First-principles data

According to r²SCAN, V2CuBaNa2O8 [C2/c, no. 15] (remark: without LO-TO splitting) has a highest-frequency Γ mode without LO–TO splitting of 938 cm-1.

At the r²SCAN+rVV10 level, trigonal tellurium (remark: without LO-TO splitting) shows a highest-frequency Γ mode without LO–TO splitting of 137 cm-1. When it is measured, the highest zone-centre phonon is 141 cm⁻¹ (Raman at room temperature).

According to r²SCAN, Sn3Ca2O8 [C2/m, no. 12] (remark: without LO-TO splitting) has a highest-frequency Γ mode without LO–TO splitting of 629 cm-1.

At the r²SCAN+rVV10 level, δ-germanium disulfide (remark: without LO-TO splitting) shows a highest-frequency Γ mode without LO–TO splitting of 434 cm-1.

At the PBEsol+U level, EuCl3 (europium(III) chloride) [P2_1/m, no. 11] (remark: without LO-TO splitting) shows a highest-frequency Γ mode without LO–TO splitting of 262 cm-1.

According to r²SCAN+rVV10, Sn2As2Te5 [P-3m1, no. 164] (remark: has imaginary modes; without LO-TO splitting) has a highest-frequency Γ mode without LO–TO splitting of 177 cm-1.

At the r²SCAN level, PuF3 (plutonium trifluoride) [P6_3/mmc, no. 194] (remark: without LO-TO splitting) shows a highest-frequency Γ mode without LO–TO splitting of 475 cm-1.

At the r²SCAN level, CuBa2O4 [I4/mmm, no. 139] (remark: without LO-TO splitting) shows a highest-frequency Γ mode without LO–TO splitting of 468 cm-1.

According to r²SCAN, Rb3SiF7 [P4/mbm] (remark: without LO-TO splitting) has a highest-frequency Γ mode without LO–TO splitting of 762 cm-1.

According to r²SCAN, Mg2InTaO6 [R3] (remark: without LO-TO splitting) has a highest-frequency Γ mode without LO–TO splitting of 772 cm-1.

According to r²SCAN, RhAgSe2 [P6_3/mmc, no. 194] (remark: has imaginary modes; without LO-TO splitting) has a highest-frequency Γ mode without LO–TO splitting of 273 cm-1.

According to r²SCAN, SnTiAg2S4 [Pmn2_1, no. 31] (remark: without LO-TO splitting) has a highest-frequency Γ mode without LO–TO splitting of 429 cm-1.

At the r²SCAN+U level, KCoP3O9 [P-6c2] (remark: without LO-TO splitting) shows a highest-frequency Γ mode without LO–TO splitting of 1346 cm-1.

At the r²SCAN+U level, GaIn2MnO6 [P1, no. 1] (remark: without LO-TO splitting) shows a highest-frequency Γ mode without LO–TO splitting of 656 cm-1.

At the r²SCAN+rVV10 level, GaHgSbTe [R3m, no. 160] (remark: without LO-TO splitting) shows a highest-frequency Γ mode without LO–TO splitting of 212 cm-1.

At the r²SCAN level, Cu4P3Se4 [P-1, no. 2] (remark: without LO-TO splitting) shows a highest-frequency Γ mode without LO–TO splitting of 503 cm-1.